First-principles data

Ta4WSe2 (space group I4/mmm) | r2SCAN+D4 | cell volume per atom: 18.6 Å³/atom
KTa8C8 (space group I4/mmm) | revTPSS | cell volume per atom: 12.5 Å³/atom
TbH2Cl (space group R-3m) | HSE06+D3 | cell volume per atom: 14.0 Å³/atom
Si2Te3 (space group P-3) | HSE | cell volume per atom: 41.0 Å³/atom
Li₂Ag₈Be₅Ge₄SiS₂₀ (space group C2) | HSE | cell volume per atom: 19.4 Å³/atom
Pb₁₅PdS₃₂ (space group I4) | HSE | cell volume per atom: 24.0 Å³/atom
MnPdGe (space group Ima2) | r²SCAN | cell volume per atom: 15.4 Å³/atom [experiment: MnPdGe (P-62m): volume 15.17 Å³/atom (diffraction)]
Ba3Ca4H12BrCl (space group P-6) | r²SCAN | cell volume per atom: 16.1 Å³/atom